PBE predicts that Ba2NdSbO6 (R-3) has a net magnetic moment μ of 0.30 Bohr magnetons per atom.

PBEsol gives Co4Pd3Ni (Amm2) (-3% biaxial strain in the (001) plane, other dimensions held) a net magnetic moment μ of 1.06 Bohr magnetons per atom.

PBEsol predicts that FePt2Co (P4/mmm) has a net magnetic moment μ of 1.37 Bohr magnetons per atom.

r²SCAN gives Na2Ni3NbO8 (R-3m) a net magnetic moment μ of 0.21 Bohr magnetons per atom.

PBE+U predicts that CsV2F7 (C2/c) has a net magnetic moment μ of 0.40 Bohr magnetons per atom.

PBE predicts that Cr6AgGe4 (R-3m) has a net magnetic moment μ of 0.00 Bohr magnetons per atom.

PBE+D3(BJ) predicts that VPtTe4 (P2/m) (-2.4% uniaxial strain along [100], other dimensions held) has a net magnetic moment μ of 0.28 Bohr magnetons per atom.

LDA predicts that Fe3RhN (Pm-3m) (+1.6% biaxial strain in the (111) plane) has a net magnetic moment μ of 1.42 Bohr magnetons per atom. As measured, unstrained Fe3RhN (Pm-3m) has a net moment of 1.66 μB/atom (from the saturation magnetisation).

PBEsol predicts that La2FeAlO6 (R-3) has a net magnetic moment μ of 0.50 Bohr magnetons per atom.

PBE gives hcp nickel a net magnetic moment μ of 0.65 Bohr magnetons per atom. Experimentally, Ni (fcc, Fm-3m) has a saturation moment per atom of 0.6 μB.

PBE predicts that FeCoNi (P2/m) (+0.8% uniaxial strain along [001]) has a net magnetic moment μ of 1.64 Bohr magnetons per atom. As measured, unstrained Fe0.3333Co0.3333Ni0.3333 (alloy, Fm-3m) has a saturation moment per atom of 1.7 μB (5 K, SQUID magnetometry).

LDA predicts that ZrVS4 (P-3m1) has a net magnetic moment μ of 0.16 Bohr magnetons per atom.